Simulation summary

* CaMg3Rh4N4 in I4/mmm: HSEsol computed Eg 0.00 eV
* CdHg3SeTe3 in Pmm2, on the lattice of Hg3ZnSeTe3: DFT (LDA) computed Eg 0.00 eV
* Hg2SiSe4 in I-4: r2SCANh computed Eg 1.62 eV
* AuAgIr2Lu4C2 in I4/mmm, +1.12% shear strain between [100] and [001]: DFT (r2SCAN) computed Eg 0.00 eV
* Mo6B3C in Amm2, -1.5% biaxial strain in the (001) plane, other dimensions held: r2SCAN+D3(BJ)-ATM+SOC computed Eg 0.00 eV
* Al3Cu2Nb in P4/mmm, on the lattice of NbPd2Al3: r2SCAN+SOC computed Eg 0.00 eV
* GaLiSSe in R3m: v2-sregTM computed Eg 0.00 eV
* V3Te in Pm-3n: DFT-PBEsol computed Eg 0.00 eV
* CdHg2ZnTe4 in Pmm2: hybrid DFT (HSE06) computed Eg 0.77 eV
* ZnMg3O4 in Pmm2, at 12 GPa: hybrid DFT (HSE06) computed Eg 3.82 eV
* InVO4 in I41/a: optB86b-vdW computed Eg 1.59 eV
* GaZn2Y3 in P4/mmm: DFT (LDA) computed Eg 0.00 eV
* Au5Cr in Pmmm: PBEsol+DMFT computed Eg 0.00 eV
* KLaS2 in R-3m, +3% uniaxial strain along [1-100], other dimensions held: DD-RSH-CAM+SOC computed Eg 4.24 eV; vs experimental value: KLaS2 (R-3m): band gap = 3.82 eV (doped, band edge in photoluminescence excitation)
* zinc(II) oxide in I4cm, -4.5% biaxial strain in the (110) plane: hybrid DFT (HSE06) computed Eg 2.69 eV; vs experimental value: unstrained ZnO (P63mc): band gap = 3.2 eV (300 K)
* B2 MnNi: DFT (r2SCAN) computed Eg 0.00 eV; vs experimental value: MnNi (L1_0, P4/mmm): band gap = 0 eV (a metal, no gap)
* Rb2AgCuTe2 in P-6m2: GW (G0W0@HSE06) computed Eg 1.60 eV
* GeGa2O4 in Ama2, +2% biaxial strain in the (010) plane: HSE12 computed Eg 4.87 eV
* alpha-Bi2SeO5, -0.8% uniaxial strain along [001]: DFT (LDA) computed Eg 2.75 eV
* sodium hexafluorostannate in P-31m, on the lattice of Na2TiF6: SCAN0 computed Eg 9.17 eV
* Sc2GeSe4 in R-3m: MN12-SX computed Eg 0.00 eV
* Li3Cl2At in Imm2, +2.4% biaxial strain in the (001) plane, other dimensions held: DFT-PBEsol computed Eg 3.18 eV
* Rb2CaCl2Br2 in I4/mmm: hybrid DFT (HSE06) computed Eg 5.65 eV
* CsRbLi2Se2 in P4mm: OFR2 computed Eg 2.67 eV
* MoTiGe in I4/mmm: hybrid DFT (HSE06) computed Eg 0.00 eV
* RbScTe2 in R-3m: HLE17 computed Eg 1.25 eV
* B1 sodium bromide: r2SCANh computed Eg 5.68 eV; vs experimental value: band gap = 7.1 eV
* Ga2In3P4Sb in Cm: r2SCANh computed Eg 1.34 eV
* PbGaTi4 in P-6m2: hybrid DFT (HSE06) computed Eg 0.00 eV
* PbSn3Te4 in Pm-3m: DFT-PBEsol computed Eg 0.00 eV
* montroydite (mercury oxide) in Pnma, -1% biaxial strain in the (001) plane: evGW0@r2SCAN computed Eg 2.86 eV; vs experimental value: unstrained HgO (Pnma): band gap = 2.21 eV (300 K)
* CuZnP2O7 in P1: hybrid DFT (HSE06) computed Eg 3.61 eV